Calculations on Ge2O14Sr8V [C2, #5] with PBE+U yield an enthalpy of formation of -2.95 eV atom⁻¹. Experiment gives Re (hcp, P63/mmc) at ambient pressure a = 2.761, c = 4.458 Å (293 K) and a density of 21 g/cm³ (293 K). With r²SCAN, we obtain for hcp rhenium (5 GPa) a cell parameter a of 2.745 Å, a lattice parameter c of 4.451 Å, a crystallographic density D_x of 21.29 g/cm³, a nearest-neighbor distance averaged over all atoms of 2.732 Å, a d_min(Re–first shell) of 2.732 Å and a longest Re bond length in the first coordination shell of 2.745 Å. With PBEsol, we obtain for Al4As3Sb [P-43m, #215] (uniaxial strain ε = -3% along [001]) a computed minimum direct energy gap of 0.588 eV. Calculations on Ba2O6TiZr [P4/mmm, #123] (16 GPa) with r²SCAN yield a computed minimum direct energy gap of 2.553 eV. With PBEsol, we obtain for ZrTiN2 [P-6m2] (started as P3m1) (remark: doubtful: it includes the strain energy of another functional's geometry) an enthalpy of formation of -1.84 eV atom⁻¹. When SiO2 (P42/mnm) is measured, the optical gap is 8.75 eV (single crystal, 290 K, optical absorption threshold). Calculations on silica [I41/amd, #141] with PBE yield a computed minimum direct energy gap of 6.841 eV. With PBEsol, we obtain for Ga2AlAs3 [P3m1] an enthalpy of formation of -0.35 eV atom⁻¹. In the lab, unstrained Cs2AgInCl6 (Fm-3m) shows a volume of 28.68 Å³/atom (213 K, diffraction). Calculations on cesium silver indium chloride double perovskite [Fm-3m, #225] (uniaxial strain ε = -1% along [111]) with MACE-MPA-0+D3(BJ) (machine-learned potential) yield a volume per atom of 29.2 Å3/atom.